| formula | space group | system | functional | remark | result | lab value |
|---|---|---|---|---|---|---|
| zinc-blende ZnS | F-43m, no. 216 | (001)-plane biaxial strain: -3% | PBEsol | - | hole mass (harmonic mean over directions) 0.359 m_e; energy relative to the unstrained cell 11.83 meV/atom | unstrained ZnS (zincblende, F-43m): hole mass 0.59 m_e (300 K) |
| CdCl2-type cadmium bromide | - | - | PET-OMAD-S+D3(BJ) (machine-learned potential) | - | volume 26.8 Å³ per atom | - |
| orthorhombic silicon disulfide | - | ε_[100] = +3.6%, uniaxial | r²SCAN+rVV10 | - | calculated band gap 3.18 eV | - |
| CsCl-type LiAg | - | - | PBEsol | - | elastic constant C44 35.93 GPa; Poisson's ratio (Hill average) 0.374 | - |
| face-centered cubic zirconium | - | - | r²SCAN | - | electron-phonon coupling constant λ 1.321; electrons' mean free path at 300 K 1.923 nm | Zr (P63/mmc): electron–phonon coupling constant 0.41 (empirical value) |
| ZnCu2Ge | Fm-3m, no. 225 | - | PBEsol | - | energy of formation 0.07 eV per atom | - |
| InAl2P2As | I-4m2, no. 119 | - | PBEsol+D3 | - | hole mass (harmonic mean over directions) 0.241 m_e | - |
| Hf2NbCN2 | P3m1 | - | PET-OMat-S (machine-learned potential) | - | bulk modulus 251 GPa | - |
| RuCu2Al | P-3m1, no. 164 | at the lattice parameters of AgCu2Al | WC | doubtful | mean Fermi velocity 2.921 10⁵ m/s | - |
| TiTaW2 | Cmm2, no. 35 | - | rev-vdW-DF2 | - | volume 16.5 Å³ per atom | - |
| GaAlN2 | P3m1, no. 156 | - | PBE | - | calculated smallest direct gap 2.879 eV | - |
| α-aluminum hydride | - | - | PBEsol | - | calculated band gap 2.30 eV | optical gap 3.72 eV (powder, UV-vis diffuse reflectance absorption edge) |
| GeSi3 | P3m1, no. 156 | ε_[0001] = -1.5%, uniaxial | PBEsol | - | volume 20.4 Å³ per atom | - |
| willemite-II Si3N4 | I-43d | - | PBE | - | calculated band gap 4.14 eV | Si3N4 (amorphous): band gap 5.0 eV (298 K) |
| fluorite CdF2 | Fm-3m | +1.6% biaxial strain in the (001) plane, other dimensions held | AM05 | - | energy relative to the unstrained cell 5.414 meV/atom; mean in-plane stress, positive in tension 3.695 GPa | - |
| MgZnO2 | R3m, no. 160 | (0001)-plane biaxial strain: -0.75% | PET-MAD-S 1.6 (machine-learned potential) | - | volume 11.7 Å³ per atom | - |